MgS (P42/mnm), at 2 GPa by PET-OMat-S (machine-learned potential) -> volume 23.2 Å3/atom; vs observed: MgS (Fm-3m) at ambient pressure: volume = 17.61 Å³/atom (diffraction)
GaAlBP<sub>3</sub> (P3m1) by MACE-MPA-0 (machine-learned potential) -> Hill-averaged shear modulus G<sub>H</sub> 42.72 GPa, VRH Young's modulus 110.6 GPa, c<sub>11</sub> 141.0 GPa, c<sub>12</sub> 59.78 GPa, c<sub>13</sub> 52.72 GPa, c<sub>33</sub> 199.8 GPa
Au<sub>3</sub>InSb (P-6m2) by r2SCAN -> theoretical density 12.32 g/cm^3, average distance from each atom to its closest neighbor 2.752 Å, cell length a 4.728 Å, unit cell dimension c 5.760 Å, ⟨d<sub>NN</sub>⟩ (Au site, 11-fold coordination) 3.031 Å
MoWOF8 (Cm) by rVV10 (remark: doubtful: two programs disagree under rVV10) -> highest spin magnetic moment among all atomic sites 0.904 Bohr magnetons
MgZnSSe (R3m) by HSE06 -> calculated smallest direct gap 3.046 eV
2H-SiGe, at 6 GPa by Tersoff (force field) -> volume 20.0 Å3/atom
LuZnNO (P4/mmm) by PET-OMat-S (machine-learned potential) (remark: without LO-TO splitting) -> highest optical phonon frequency at Γ 565 1/cm
TaNb<sub>2</sub>Ru<sub>2</sub>N<sub>5</sub> (P3m1) by SevenNet-l3i5 (machine-learned potential) (remark: without LO-TO splitting) -> highest optical phonon frequency at Γ 681 1/cm
BaPdAlGa (R3m) by PBEsol (remark: doubtful) -> ħω_p,c 3.013 eV, ρ × λ parallel to the c axis 17.34 10⁻¹⁶ Ω m²
Mo<sub>2</sub>IrNi (Pmmm) by PBEsol -> isotropic Poisson ratio (VRH) 0.295, longitudinal wave speed c<sub>L</sub> in a polycrystal 6.033 km s⁻¹, aggregate shear-wave velocity V<sub>S</sub> 3.254 km s⁻¹, θ<sub>D</sub> from elastic constants 451.7 K
CdHg3Se3Te (R3m) by PET-MAD-S 1.6 (machine-learned potential) -> Hill-averaged shear modulus G<sub>H</sub> 11.86 GPa, VRH Young's modulus 32.66 GPa, c<sub>11</sub> 63.29 GPa, c<sub>12</sub> 32.69 GPa, c<sub>13</sub> 34.61 GPa, c<sub>33</sub> 65.63 GPa
BeZn<sub>3</sub>Se<sub>4</sub> (P-4m2) by r2SCAN+D3(BJ) -> static k value 8.9
BaAg<sub>2</sub>O<sub>2</sub> (I4<sub>1</sub>/amd) by r2SCAN (remark: without LO-TO splitting) -> highest optical phonon frequency at Γ 519 1/cm
SrPdSb (P-6m2), +3% uniaxial strain along [1-100] by PET-OMAD-S (machine-learned potential) (remark: without LO-TO splitting) -> highest optical phonon frequency at Γ 188 1/cm
LaRhAl<sub>4</sub>Si<sub>2</sub> (P4/mmm) by PBEsol -> bulk modulus 107 GPa
HfTaNbC<sub>3</sub> (Imm2), -0.5% uniaxial strain along [100] by r2SCAN+D3(BJ) -> density of states within about 0.2 eV of the Fermi energy 0.281 states/eV per atom
KNaCu2Se2 (P-3m1), -2% biaxial strain in the (0001) plane by HSE06 -> cell length a 4.086 Å, unit cell dimension c 9.043 Å, theoretical density 4.408 g/cm^3, average distance from each atom to its closest neighbor 2.657 Å, minimum first-shell coordination distance d<sub>min</sub> of Na 3.105 Å, longest Na bond length in the first coordination shell 3.143 Å
SnSiGe<sub>2</sub> (P3m1) by GFN1-xTB (tight binding) (remark: without LO-TO splitting) -> highest optical phonon frequency at Γ 345 1/cm
WRu<sub>3</sub>Al<sub>2</sub> (P4/mmm), +2% biaxial strain in the (100) plane by r2SCAN+SOC -> density of states within about 0.2 eV of the Fermi energy 0.485 states/eV per atom, average in-plane stress (σ<sub>xx</sub> + σ<sub>yy</sub>)/2 (tensile > 0) 7.547 GPa
SrCuAs (P6<sub>3</sub>/mmc) by r2SCAN+rVV10 (remark: doubtful: the gap is so narrow that the bands may be crossed or inverted) -> calculated smallest direct gap 0.621 eV
In<sub>3</sub>AuAs<sub>4</sub> (I-42m) by HSE06 (remark: without LO-TO splitting) -> highest optical phonon frequency at Γ 213 1/cm
In<sub>4</sub>GaP<sub>4</sub>As (Imm2) by PBEsol -> average electron effective mass 0.04 m0
MgHg2S3 (Cmc21) by GW (G0W0@r2SCAN) -> calculated VBM–CBM gap 1.73 eV
BaCo2F6 (P-31m), +2.4% uniaxial strain along [11-20], other dimensions held by HSE06 (remark: without LO-TO splitting) -> highest optical phonon frequency at Γ 428 1/cm